DFT results

compound, symmetry, system, experiment, functional, remark, electron affinity [eV]
low cristobalite (silica), -, "(001) slab, d_slab = 8.9 Å", SiO2 (phase not stated): electron affinity = 0.9 eV, DFT (LDA), -, 4.89
1T-hafnium diselenide, P-3m1, "two-dimensional crystal, 2-layer", -, PBE+D3(BJ), -, 5.03
SSeW, P-3m1, "two-dimensional crystal, 1 layer thick", -, rSCAN, doubtful, 4.10
SnMgO2, P21/m, "(010) surface, 5.3 Å film", -, DFT (r2SCAN), -, 2.93
HgPb3SeTe3, Amm2, "(010) slab, d_slab = 6.1 Å", -, DFT-PBEsol, -, 3.94
LaYO3 (lanthanum yttrium oxide), P3m1, "(11-20) slab, d_slab = 7.6 Å", -, DFT (LDA), -, 1.60
NaCl-type strontium selenide, -, "(110) slab, d_slab = 13.2 Å", SrSe (Fm-3m): electron affinity = 1.77 eV (temperature dependence of conductivity and thermionic emission), DFT (r2SCAN), -, 1.95
AlSb, F-43m, "(110) surface, 8.7 Å film", "electron affinity = 3.65 eV (single crystal, (110) face, photoelectric threshold minus gap)", DFT-PBE, -, 3.88
CGeSi2, Pmc2_1, "(110) slab, d_slab = 15.1 Å", -, DFT (r2SCAN), -, 4.30
GeSi2, C2/c, "(001) slab, 16.2 Å thick hydrogen-passivated film", -, HSE06@PBE, -, 3.55
HfSSe, Cm, "two-dimensional crystal, 2-layer", -, rev-vdW-DF2, -, 5.28
ClFLi2, P4/mmm, "(110) slab, d_slab = 7.1 Å", -, DFT (LDA), -, 1.32